## B2 CoAl (space group Pm-3m, No. 221), uniaxially strained by +2.25% along [110]
GGA-PBEsol results
density: 6.261 g/cm3
average nearest-neighbor distance: 2.436 Å
minimum first-shell coordination distance d_min of Co: 2.436 Å
maximum first-shell bond length around cobalt: 2.475 Å
average transverse strain: -0.450 %
lab value: unstrained CoAl (B2, Pm-3m): density = 6.14 g/cm³ (from lattice parameters)

## RhTa3 (space group Pm-3m)
PET-OMAD-S (machine-learned potential) results
mean atomic volume: 16.7 Å³/atom

## Sc2InN3 (scandium indium nitride) (space group P-3m1, No. 164)
GGA-PBEsol results
me*: 0.52 m_e

## CaCd2As2 (calcium cadmium arsenide) (space group P-3m1, No. 164)
DFT-LDA results
mean atomic volume: 22.6 Å³/atom
lab value: volume = 23.99 Å³/atom (diffraction)

## dolomite (CaMgC2O6)
r²SCAN results
remark: doubtful
orientationally averaged effective hole mass (harmonic average): 4.149 m_e

## AlBP2 (space group P3m1, No. 156)
RPBE results
me*: 0.30 m_e

## K4IF3 (space group Pm-3m, No. 221)
PET-OMAD-S (machine-learned potential) results
elastic-constant Debye temperature TD: 230.9 K

## sudburyite (PdSb) (space group P6_3/mmc, No. 194)
r²SCAN results
mean atomic volume: 20.6 Å³/atom
lab value: volume = 20.10 Å³/atom (diffraction)